Simulation summary

formula & symmetry & system & expt. & theory & computed band gap [eV] \\
\hline
GeSiCSn(11$\bar{2}$0) surface & #156 & 3.7 Å thin film & - & rev-vdW-DF2 & 0.69 \\
ordered W$_{0.75}$Mo$_{0.25}$S$_{2}$ & #8 & - & W0.75Mo0.25S2 (alloy, P63/mmc): optical gap 1.9 eV (1 layer, reflectance contrast at room temperature) & HSE06 hybrid DFT & 1.46 \\
BN & F-43m & - & band gap 6.4 eV (cubic) & GW (G0W0 from PBE) & 5.99 \\
Ga2AlN3 & P3m1 & (11-20) surface, 6.3 Å film & Ga2AlN3 (alloy, P63mc): band gap 4.09 eV (film, photoluminescence peak) & PBE0@PBE & 3.88 \\
RhIrO$_{4}$(100) surface & #65 & 12.8 Å thin film & - & revPBE & 0.00 \\
ZnPS$_{3}$ & #12 & free-standing 2D crystal, number of layers: 2 & bulk ZnPS3 (C2/m): optical gap 3.4 eV & HSE06@PBE & 3.26 \\
hcp Ni & P63/mmc & (10-10) surface, 12.9 Å film & bulk Ni (phase not stated): band gap 0 eV (a metal, no gap) & r2SCAN meta-GGA & 0.00 \\
gamma-TiAl(110) surface & #123 & 12.0 Å thin film & bulk TiAl (phase not stated): band gap 0 eV (metallic, no gap) & LDA (VWN) & 0.00 \\